First-principles data

Calculations on Rb4SrAs2 (Pnma) with r²SCAN+rVV10 yield a volume of 40.4 Å³/atom.
Calculations on kieserite-type CoSO4·H2O with r²SCAN+U+rVV10 yield a volume of 9.6 Å³/atom. In experiments on it, the volume is 9.82 Å³/atom (diffraction).
Calculations on K4Ni3F12 (P4/mmm) with r²SCAN+U yield a volume of 13.4 Å³/atom.
With PBE, we obtain for Cs3BiF6 (Fm-3m) a volume of 26.9 Å³/atom.
With r2SCAN, we obtain for Ti3Fe3GeAs2 (P-62m) a volume of 14.0 Å³/atom.
With PBE, we obtain for NiSO4 (Cmcm) a volume of 11.1 Å³/atom. In experiments on NiSO4 (Cmcm), the volume is 10.68 Å³/atom (diffraction).
With r²SCAN+U, we obtain for Co4Fe5Ge3O16 (Cm) a volume of 10.6 Å³/atom.
Calculations on CuBeBSe3 (C222) (NM calculation) with HSE06 yield a volume of 17.1 Å³/atom.
With r²SCAN+U+rVV10, we obtain for CsW2Mo2Cl13 (C2) a volume of 25.8 Å³/atom.
Calculations on OsSbS (P21/c) with r2SCAN yield a volume of 18.7 Å³/atom.
Calculations on V2BAs (P63/mmc) with PBE yield a volume of 12.4 Å³/atom.
Calculations on LiVSiO4 (Imma) with r²SCAN+U yield a volume of 9.1 Å³/atom.
Calculations on Rb3Ag2Au5 (Cmmm) with r2SCAN yield a volume of 27.9 Å³/atom.
Calculations on Rb2NiCrCl6 (I4/mmm) with r²SCAN+U+rVV10 yield a volume of 23.8 Å³/atom.
With r²SCAN+rVV10, we obtain for FrCu2VS4 (Ama2) a volume of 23.9 Å³/atom.
Calculations on PuSI (Pmmn) with r²SCAN+rVV10 yield a volume of 35.8 Å³/atom.
Calculations on ordered Zr0.25Ti0.75Ni3 (Pnnm) with r2SCAN yield a volume of 11.8 Å³/atom.
Calculations on Fe2Cr5S8 (P-3m1) with PBE yield a volume of 15.6 Å³/atom.
With r²SCAN+rVV10, we obtain for EuICl (P4/nmm) a volume of 30.1 Å³/atom.
Calculations on Be4OF6 (P42/nmc) with r²SCAN+rVV10 yield a volume of 9.3 Å³/atom.
Calculations on tau-boride Hf3Ni20B6 with r2SCAN yield a volume of 10.2 Å³/atom.
Calculations on Mn3Pd2Pt (P4/mmm) with PBE yield a volume of 14.6 Å³/atom.
Calculations on ordered Ba0.25Ca0.75 (P63/mmc) with r2SCAN yield a volume of 48.6 Å³/atom.
Calculations on Li7B4AsO12 (P2) with r2SCAN yield a volume of 8.2 Å³/atom.
Calculations on Rb3Co4F12 (P4/mmm) with r2SCAN yield a volume of 13.9 Å³/atom.
Calculations on ordered La2SnBr0.5Cl1.5 (P-3m1) with r²SCAN+rVV10 yield a volume of 31.3 Å³/atom.
With r²SCAN+rVV10, we obtain for RbV2NS2 (P4/mmm) a volume of 18.1 Å³/atom.
With r²SCAN+U, we obtain for Li4Fe5MoO10 (P-1) a volume of 9.4 Å³/atom.
Calculations on MnO (Pmn21) with r2SCAN yield a volume of 13.2 Å³/atom. Experimentally, MnO (Fm-3m) has a volume of 10.96 Å³/atom (diffraction).
With HSE06, we obtain for Li2SiF6 (R3) a volume of 10.3 Å³/atom.
Calculations on La2MnSiO6 (R-3) with r²SCAN+U yield a volume of 11.7 Å³/atom.
Calculations on hexagonal-diamond Ge (P63/mmc) with r²SCAN+rVV10 yield a volume of 22.6 Å³/atom. In the lab, Ge (Fd-3m) shows a volume of 22.63 Å³/atom (298 K, diffraction).